First-principles data

compound	space group	case	theory	result	experiment
3C-SiC	-	strained +1.8% in shear between [001] and [110]	PBE0	calculated band gap 2.88 eV	unstrained SiC (3C, F-43m): band gap 2.2 eV (298 K)
KNa3F4	Pm-3m	-	DFT-PBEsol	volume 14.5 Å³/atom	-
C15 TaV2	Fd-3m	at 2 GPa	DFT-PBEsol	lattice constant a 7.029 Å; density 10.82 g/cm³; mean distance to the nearest neighbour 2.628 Å; shortest distance from Ta to its first shell of neighbours 2.914 Å; longest distance from Ta to its first shell of neighbours 3.044 Å; change in volume -0.924 %	TaV2 (Fd-3m) at ambient pressure: a = 7.16 Å (diffraction)
half-Heusler LiZnP	-	under 12 GPa pressure	DFT-PBEsol	mean electron mass 0.31 m_e	-